Calculated properties

According to DFT (LDA), a 2D sheet of CrSbS$_{3}$ (P3m1) (3 layers) has a mean density of states in a window of roughly ±0.2 eV centred on E$_{F}$ of 0.474 states/eV per atom, a spin polarization near the Fermi level of 78.56 % and a maximum spin magnetic moment on a single atom of 2.648 Bohr magnetons.
According to DFT (PBEsol), a 2D sheet of Ge$_{3}$Sb$_{6}$SeS$_{2}$Te$_{9}$ (remark: doubtful) has an IP of 4.9 eV.
At the DFT (LDA) level, the (11$\bar{2}$0) facet of ordered InP$_{0.5}$Sb$_{0.5}$ (P3m1) (4.3 Å film) shows a theoretical energy band gap of 1.5 eV.
According to PET-MAD-S 1.6 (machine-learned potential), a neutral Cu vacancy defect in TiCu$_{4}$P$_{2}$As$_{2}$ (P4/mmm) (36-atom cell, from the pure elements) has a defect formation enthalpy ΔH$_{f}$ of 0.5 eV.
According to MACE-MPA-0 (machine-learned potential), a neutral Ge antisite on the Si site (site 3 of 3) in ordered Ge$_{0.625}$Si$_{0.375}$ (P3m1) (32-atom cell, Si-rich) has a defect formation enthalpy ΔH$_{f}$ of 0.0 eV.
According to PBE+D3(BJ), the niobium tungsten telluride NbWTe4 (Cm, #8) has a formation energy from the elements of -0.3 eV atom⁻¹.
According to DFT (PBE), a 2D sheet of NbSe$_{2}$ (P6$_{3}$/mmc) (3 layers) has a mean density of states in a window of roughly ±0.2 eV centred on E$_{F}$ of 0.857 states/eV per atom.
At the PW91 level, a substitutional B dopant in a sheet of C (12.5% B) (remark: doubtful) shows a cell spin magnetic moment of 0.166 Bohr magnetons and a maximum spin magnetic moment on a single atom of 0.070 Bohr magnetons.
At the DFT (LDA) level, GaCuIBr$_{3}$ (Cm) (remark: doubtful: it includes the strain energy of another functional's geometry) shows a formation energy referenced to the C2/m phases of CuGaBr$_{4}$ and CuGaI$_{4}$ of 14.33 meV atom⁻¹.
At the DFT (PBE) level, LiH$_{2}$OCl (Cmcm) shows a formation energy from the elements of -1.4 eV atom⁻¹. Experimentally, it has a formation enthalpy of -712.5 kJ/mol (powder, 298.15 K, National Bureau of Standards evaluation of thermochemical measurements).
According to DFT (r2SCAN), Ag$_{2}$Au$_{3}$Pt$_{5}$ (P1) (remark: doubtful: it includes the strain energy of another functional's geometry) has a formation energy referenced to the C2/m phases of Au$_{4}$Ag and Pt$_{4}$Ag of 33.59 meV atom⁻¹.
At the MACE-MPA-0 (machine-learned potential) level, a neutral Ta vacancy defect in θ-TaN (36-atom cell, N-rich) shows a defect formation enthalpy ΔH$_{f}$ of -0.2 eV.
According to PBEsol0, As$_{2}$FeAlO$_{6}$ (R3m) has a maximum spin magnetic moment on a single atom of 4.215 Bohr magnetons.
According to DFT (PBEsol), IrRuGe$_{2}$ (Pmn2$_{1}$) has a mean density of states in a window of roughly ±0.2 eV centred on E$_{F}$ of 0.356 states/eV per atom.
At the DFT (PBE) level, a neutral Ru antisite on the Mo site in RuMo (P$\bar{6}$m2) (36-atom cell) shows a mean density of states in a window of roughly ±0.4 eV centred on E$_{F}$ of 0.943 states/eV per atom.
According to DFT (PBEsol), Ni$_{2}$PSbS$_{2}$ (P2$_{1}$) (remark: doubtful: it includes the strain energy of another functional's geometry) has a formation energy from the elements of -0.4 eV atom⁻¹.
According to DFT (r2SCAN), Hg$_{6}$ScZr (P$\bar{6}$m2) has a mean density of states in a window of roughly ±0.4 eV centred on E$_{F}$ of 0.511 states/eV per atom.
According to Stillinger-Weber (force field), Hg$_{2}$ZnCd$_{9}$S$_{12}$ (Cm) has a cell volume per atom of 24 Å³/atom.
At the DFT (PBEsol) level, a neutral Nb antisite on the Ta site in ordered Ta$_{0.5}$Nb$_{0.5}$C (Pmma) (32-atom cell) shows a mean density of states in a window of roughly ±0.4 eV centred on E$_{F}$ of 0.417 states/eV per atom.
According to PBE+D3(BJ), Ga$_{2}$In$_{2}$AlSb$_{5}$ (P1) (remark: doubtful: the gap is so narrow that the bands may be inverted) has a directionally averaged hole effective mass (harmonic mean) of 0.043 m0.
According to DFT (PBEsol), KNa2N9 (C2/m) has a mean Na–neighbor distance (6 nearest neighbors) of 2.517 Å and a mean K–neighbor distance (6 nearest neighbors) of 2.803 Å.
At the DFT (r2SCAN) level, Ti at the Sb position in NaLiSbNbO$_{6}$ (R3) (1 in 4) (remark: doubtful: it includes the strain energy of another functional's geometry) shows a substitution energy of -3.1 eV.
At the DFT (PBE) level, the (010) facet of Pb$_{2}$O$_{3}$ (P2$_{1}$/c) (11.5 Å film) shows an IP of 5.0 eV.
According to PET-OMAD-S (machine-learned potential), the (001) facet of scheelite-type ZrSiO$_{4}$ (5.2 Å film) has a specific surface energy of 1.0 J/m².